Simulation summary

When unstrained MgLa2TiO6 (P21/c) is measured, the volume is 12.10 Å³/atom (diffraction). We ran PBE on double perovskite MgLa2TiO6 (under biaxial strain of -3% in the (001) plane) and found that its atomic volume is 12.1 Å3/atom.

When ordered Ga0.5Al0.5Bi (P3m1) (uniaxially strained by -1.5% along [0001]) is calculated with PBE, the atomic volume is 33.0 Å3/atom.

We ran rVV10 on WPtSe4 (P2/m) and found that its atomic volume is 22.6 Å3/atom.

We ran PW91 on Sn2PbSi (Pmm2) and found that its atomic volume is 34.3 Å3/atom.

Measurements on unstrained GaAs (F-43m) find a volume of 22.59 Å³/atom (diffraction). We ran SevenNet-0 (machine-learned potential) on zinc-blende gallium arsenide (under biaxial strain of +3% in the (001) plane) and found that its atomic volume is 24.5 Å3/atom.

We ran optB88-vdW on PtPd3Ge2Si2 (Pm) and found that its atomic volume is 16.2 Å3/atom.

We ran SevenNet-l3i5 (machine-learned potential) on Ga8P7As (R3) (-2% biaxial strain in the (0001) plane) and found that its atomic volume is 19.0 Å3/atom.

When TaW4 (C2/m) is calculated with LDA, the atomic volume is 15.7 Å3/atom.